Computed values

[PET-MAD-S 1.6+D3(BJ) (machine-learned potential)] SrMgPF [P4/nmm]: V/N = 19.4 A^3/atom
[r²SCAN] tetragonal molybdenum digermanide: V/N = 15.0 A^3/atom; vs experiment: MoGe2 (Pnma): volume 15.65 Å³/atom (diffraction)
[HSE] Cu3Ag3Al2 [P21/m], 2 + 2 superlattice: V/N = 14.8 A^3/atom
[r²SCAN] 3R-silver indium oxide: V/N = 14.8 A^3/atom; vs experiment: volume 14.63 Å³/atom (diffraction)
[GGA-PBEsol] tetragonal Zr2Co [#139]: V/N = 17.6 A^3/atom; vs experiment: Zr2Co (I4/mcm): volume 18.62 Å³/atom (diffraction)
[GGA-PBEsol] tetragonal HfTiInAl [#99]: V/N = 18.3 A^3/atom
[r²SCAN+SOC] A15 trivanadium silicide [#223]: V/N = 12.8 A^3/atom; vs experiment: volume 13.24 Å³/atom (diffraction)
[rigid-ion Morse (force field)] delafossite copper aluminum oxide [#166]: V/N = 9.8 A^3/atom; vs experiment: volume 10.04 Å³/atom (diffraction)
[r²SCAN] orthorhombic Rh5Sn [#65]: V/N = 14.7 A^3/atom
[HSE] rhombohedral V2Ru3Ir3 [#166], 2 + 2 superlattice: V/N = 13.4 A^3/atom
[WC] Ti2FeIr [Fm-3m]: V/N = 13.8 A^3/atom
[HSE] orthorhombic Mn2FeIr2CoAlGa [#25], 1 + 1 superlattice: V/N = 13.7 A^3/atom